First-principles data

Formula	Symmetry	System	Theory	Remark	Result	experiment
Sr3Lu2O5Te	No. 123	on the lattice of Sr3Sc2O5Te	HSE06 hybrid DFT	-	onset of strong absorption (10 per μm) 4.300 eV; reflectance at 589 nm 13.18 %; refractive index at 589 nm 2.140; extinction coefficient at 589 nm 0.000; refractive index at 193 nm 2.473; extinction coefficient at 193 nm 1.283	-
Bi2VO5	Cmc21	-	PET-OMat-S (machine-learned potential)	-	shear modulus (Hill average) 37.10 GPa; Young's modulus (Hill average) 87.72 GPa; Poisson's ratio (Hill average) 0.182; longitudinal speed of sound in a polycrystal 3.598 km/s; transverse speed of sound in a polycrystal 2.243 km/s; elastic Debye temperature 295.4 K	-
CaHN	I4mm	on the lattice of SrHN	DFT (PBEsol)	-	calculated smallest direct gap 1.552 eV	-
cubic cadmium peroxide	-	-	r2SCAN+D3(BJ)	-	volume 12.4 Å³ per atom	-
thortveitite (scandium pyrosilicate)	-	+3% biaxial strain in the (100) plane	r2SCAN meta-GGA	-	lattice constant a 6.386 Å; lattice constant b 8.754 Å; lattice constant c 4.829 Å; density 3.271 g/cm³; mean distance to the nearest neighbour 1.721 Å; shortest distance from O to its first shell of neighbours 1.612 Å	Sc2Si2O7 (C2/m): a = 6.505, b = 8.501, c = 4.68 Å (295 K, powder X-ray diffraction, on the paper's own axes); unstrained Sc2Si2O7 (thortveitite, C2/m): density = 3.3 g/cm³
Mg2Rh	No. 140	-	DFT (PBEsol)	-	elastic constant C33 133.4 GPa; elastic constant C44 32.17 GPa; Drude plasma energy (mean over directions) 5.718 eV; Drude plasma energy (in the basal plane) 6.169 eV; Drude plasma energy (along c) 4.690 eV; resistivity times mean free path, ρλ (mean over directions) 11.75 10⁻¹⁶ Ω m²	-
ZrTi2AgN	No. 123	+2% uniaxial strain along [110]	DFT (PBEsol)	-	lowest optical phonon at the zone centre (negative if imaginary) 118.0 cm⁻¹	-
La6Pb3O2	No. 139	-	MACE-MPA-0 (machine-learned potential)	-	lowest optical phonon at the zone centre (negative if imaginary) 30.43 cm⁻¹	-
Zr3Sn	No. 59	-	r2SCAN meta-GGA	-	calculated band gap 0.00 eV	Zr3Sn (A15, Pm-3n): band gap = 0 eV (a metal, no gap)
MoSTe	Cm	-	r2SCAN+D3(BJ)	-	shortest distance from Mo to its first shell of neighbours 2.385 Å; longest distance from Mo to its first shell of neighbours 2.727 Å	-
Sr3AlO	No. 221	-	DFT (PBEsol)	-	bulk modulus 43 GPa	-
Ti2CuAg3	No. 187	+0.75% biaxial strain in the (11-20) plane	DFT (PBEsol)	without LO-TO splitting	highest zone-center phonon frequency 219 cm⁻¹	-
GeSiC	No. 8	-	HSE06 hybrid DFT	-	density of states within about 0.2 eV of the Fermi level 0.056 states/eV per atom	-
CdZn2STeSe	No. 5	-	HLE17	-	calculated smallest direct gap 1.719 eV	-
AgAl4	No. 139	-	HSE06 hybrid DFT	doubtful	density of states within about 0.2 eV of the Fermi level 0.331 states/eV per atom	-
VFeCoGa	No. 216	-	DFT (PBEsol)	-	volume 11.4 Å³ per atom	-
PbHg3SeTe3	No. 160	-	PET-OMat-S (machine-learned potential)	without LO-TO splitting	highest zone-center phonon frequency 138 cm⁻¹	-
manganese diselenide	No. 194	-	DFT (PBEsol)	not the ground state	spin polarisation near the Fermi level 6.72 %; largest spin moment on one atom 3.435 μB	MnSe2 (cubic, Pa-3): ordered moment = 5 μB (for Mn, 4.2 K)
InGaScP3	P63mc	-	DFT (PBEsol)	-	volume 23.7 Å³ per atom	-
Zr2Cu3In2	R-3m	-	BEEF-vdW	-	density of states within about 0.2 eV of the Fermi level 0.675 states/eV per atom	-
ScPd2Zn3	No. 191	-	HSE06 hybrid DFT	-	formation energy -0.66 eV per atom	-
YScCu2Ge2	No. 156	-	DFT-LDA	-	volume 16.5 Å³ per atom	-
Cs2NaInCl4	No. 10	-	DFT (PBEsol)	-	volume 33.3 Å³ per atom	-
distrontium silicate	No. 139	-	PBEsol+D3	-	elastic constant C13 92.76 GPa; elastic constant C33 284.5 GPa; elastic constant C44 79.50 GPa; Poisson's ratio (Hill average) 0.245; longitudinal speed of sound in a polycrystal 7.148 km/s; transverse speed of sound in a polycrystal 4.156 km/s	-
Cu2GaBiO6	No. 146	-	DFT (PBEsol)	without LO-TO splitting	highest zone-center phonon frequency 514 cm⁻¹	-
Al4CSO3	No. 36	-	DFT (PBEsol)	-	transverse speed of sound in a polycrystal 4.781 km/s; elastic Debye temperature 666.3 K	-
MgCdS2	No. 160	-0.5% uniaxial strain along [0001]	B1WC	-	calculated band gap 2.87 eV	-
MgZn5S4Se2	P3m1	+1% biaxial strain in the (0001) plane	r2SCAN+D3(BJ)-ATM	-	mean electronic relative permittivity 5.382; long-wavelength refractive index (mean over directions) 2.320; birefringence (extraordinary less ordinary index) -0.019	-
AlSiCN	No. 156	-	DFT-LDA	-	calculated band gap 3.27 eV	-
KCsMg2As2	P4mm	-	M06-HF	-	calculated smallest direct gap 5.528 eV	-
V2Pd8NiRu	No. 12	-	BEEF-vdW	-	calculated band gap 0.00 eV	-
rocksalt zirconium(III) nitride	No. 225	-0.8% biaxial strain in the (111) plane	MACE-MPA-0 (machine-learned potential)	-	energy relative to the unstrained cell 1.961 meV/atom; mean in-plane stress, positive in tension -3.231 GPa	-